Simulation summary

We ran GGA-PBEsol on Al1 O4 Ta1 (C2/m) and found that its magnetic moment is 0.00 μB per atom.
When As3 Cd2 I1 (C2/c) is calculated with r²SCAN, the bulk modulus is 42 GPa.
When double perovskite Sr2YNbO6 is calculated with HSE, the calculated least direct gap is 4.92 eV. Experimentally, Sr2YNbO6 (P21/c) has a band gap of 3.9 eV (powder, diffuse reflectance).
We ran r²SCANh on GaAl2P3 (Cc) and found that its electronic permittivity is 7.65, its lowest optical vibration at Γ is 98 cm⁻¹ and its highest vibration at Γ, with the longitudinal shift is 490 cm⁻¹.
When Zr3O2 (R-3c) is calculated with r²SCAN, the bulk modulus is 189 GPa.
When Ge2 Nb3 (P4/mbm) is calculated with r²SCAN, the phonon-limited resistivity at 300 K along the best direction in r2SCAN, with any correction for spin-orbit coupling is 50.95 μΩ cm.
When HgBeSe2 (I-42d) is calculated with r²SCAN+rVV10, the bulk modulus is 66 GPa.
We ran r²SCAN on Cu4 Se4 Zr1 (I-42m) and found that its lattice thermal conductivity in its best direction at 300 K by the Boltzmann equation in r2SCAN is 2.11 W/(m K).
We ran an independent-particle absorption spectrum (r²SCAN, shifted to HSE06's gap) on Be1 Ge1 P2 (I-42d) and found that its calculated height of the onset of absorption above the band gap is 1.27 eV.
We ran Boltzmann equation in the hybrid HSE06 on Hg2CdTe3 (Cc) and found that its mean width of the phonons, as a share of their frequency, in HSE06 at 300 K is 5.5 %.
When the (100) surface of Hf3GeO8 (I-42m) is calculated with r²SCAN+rVV10, the surface energy is 1.94 J/m².
We ran r²SCAN, Reuss's bound at 300 K on Mg23 Sr6 (Fm-3m) and found that its Reuss bulk modulus at 300 K by r2SCAN is 27.8 GPa.
When K1 O12 Sb3 Zn4 (R3) is calculated with r²SCAN, the density is 5.67 g/cm³, the energy above competing phases is -17 meV/atom and the cohesive energy is 4.07 eV/atom.
When FeB-type ZrSi is calculated with r²SCAN, the resistivity at 300 K of a square wire 8 nm wide in r2SCAN, with any correction for spin-orbit coupling is 54.4 μΩ cm, the Drude lifetime of the electrons at 300 K in r2SCAN, with any correction for spin-orbit coupling is 30.6 fs, the phonon-limited resistivity at 77 K by Ziman's formula in r2SCAN, with any correction for spin-orbit coupling is 1.94 μΩ cm, the plasma energy in r2SCAN, with any correction for spin-orbit coupling is 2.85 eV, the rise of the phonon-limited resistivity with temperature at 300 K in r2SCAN, with any correction for spin-orbit coupling is 0.402 % per K and the ratio of the highest to the lowest resistivity by direction in r2SCAN, with any correction for spin-orbit coupling is 1.07.
We ran vdW-DF-cx on As1 Se4 Te1 (C2/m) and found that its formation energy is -0.02 eV per atom.
When CuHg2GaS4 (I-42m) is calculated with r²SCAN+rVV10, the volume is 21.7 Å³ per atom.
When CaMoO3 (Pnma) is calculated with r²SCAN, the formation energy is -2.61 eV per atom. In experiments on CaMoO3 (Pnma), the formation enthalpy is -296 kcal/mol (298 K).
We ran r²SCAN+rVV10 on As4 Be1 Mg1 Sn2 (I-4) and found that its lattice thermal conductivity in its best direction at 300 K by the Boltzmann equation in r2SCAN is 16.42 W/(m K).
When Ag2 O3 Si1 (P2_12_12_1) is calculated with r²SCAN, the lattice thermal conductivity along a at 300 K by the Boltzmann equation in r2SCAN is 1.98 W/(m K), the lattice thermal conductivity along b at 300 K by the Boltzmann equation in r2SCAN is 1.08 W/(m K), the lattice thermal conductivity along c at 300 K by the Boltzmann equation in r2SCAN is 1.39 W/(m K), the free path beyond which half of the heat is carried at 300 K by the Boltzmann equation in r2SCAN is 6.3 nm, the mean lattice thermal conductivity with one isotope of each element at 300 K by the Boltzmann equation in r2SCAN is 1.50 W/(m K) and the share of the heat-carrying phonons' scattering that is by four-phonon collisions at 300 K by the Boltzmann equation in r2SCAN is 12.9 %.
When Mo4 N3 (I4/mmm) is calculated with r²SCAN, the volume is 11.1 Å³ per atom.
When HfBeBi (Cmcm) is calculated with r²SCAN+rVV10, the volume is 20.8 Å³ per atom.
When wurtzite ZnS (P6_3mc) is calculated with r²SCAN, the formation energy is -0.98 eV per atom. In the lab, ZnS (zinc blende, F-43m) shows a formation enthalpy of -49.2 kcal/mol, or -1.07 eV/atom (298 K).
We ran r²SCAN+U on Ba3 Fe2 O9 W1 (P6_3/mmc) and found that its bulk modulus is 136 GPa.
We ran r²SCAN+rVV10 on marcasite-type FeP2 (Pnnm) and found that its bulk modulus is 193 GPa.